Simulation summary

According to r2SCAN, Ti3NbGaGe7 (Imm2) has a volume of 16.1 Å³/atom.

According to r²SCAN+rVV10, Al4O (P3m1) has a volume of 13.7 Å³/atom.

According to HSE06, NaAg2Al3F12 (Cmcm) has a volume of 12.7 Å³/atom.

At the r2SCAN level, Ca2NiSi3 (Fmmm) shows a volume of 19.9 Å³/atom.

At the r2SCAN level, Ta6Au2C3 (R-3m) shows a volume of 14.6 Å³/atom.

According to PBEsol, MgPtZn (Imma) has a volume of 15.9 Å³/atom.

According to r2SCAN, CaNi9Rh3Ge2As5 (Pm) has a volume of 13.9 Å³/atom.

According to r2SCAN, Ti12Si17As7 (Amm2) has a volume of 15.1 Å³/atom.

According to r²SCAN+rVV10, Mg4PoSe3 (R3m) has a volume of 28.4 Å³/atom.

At the r2SCAN level, Na2WO4 (Fddd) shows a volume of 15.1 Å³/atom. When Na2WO4 (Fd-3m) is measured, the volume is 13.59 Å³/atom (298 K, diffraction).

According to r2SCAN, Ca2Ta5C6 (R-3m) has a volume of 13.3 Å³/atom.

At the r²SCAN+rVV10 level, Ra2As (P-3m1) shows a volume of 57.1 Å³/atom.

According to r2SCAN, Zn7Ge(SH)8Cl8 (P1) has a volume of 21.3 Å³/atom.

At the r2SCAN level, NaCu5S3 (Cmcm) shows a volume of 16.7 Å³/atom.

According to r2SCAN, Hf5Tl2B8 (P-6m2) has a volume of 12.6 Å³/atom.

According to r²SCAN+rVV10, La2BiS (R-3m) has a volume of 30.5 Å³/atom.

According to r2SCAN, CsLaIr4Si4 (P4/mmm) has a volume of 21.1 Å³/atom.

According to r2SCAN, CsIrPtSiAs (C2221) has a volume of 24.2 Å³/atom.

At the r2SCAN level, Ca2Sn3O8 (C2/m) shows a volume of 13.9 Å³/atom.

According to r²SCAN+rVV10, Rb2CaSnO4 (Pbcm) has a volume of 15.7 Å³/atom.

At the r²SCAN+U+rVV10 level, TaVO5 (P4/n) shows a volume of 12.6 Å³/atom. In the lab, TaVO5 (Pnma) shows a volume of 16.19 Å³/atom (diffraction).

At the r²SCAN+rVV10 level, Ni2GaSb (Pmn21) shows a volume of 14.9 Å³/atom.

At the r2SCAN level, Hf2AlB6 (P6/mmm) shows a volume of 9.4 Å³/atom.

At the r²SCAN+rVV10 level, CdInAlGeN4 (Pc) shows a volume of 12.8 Å³/atom.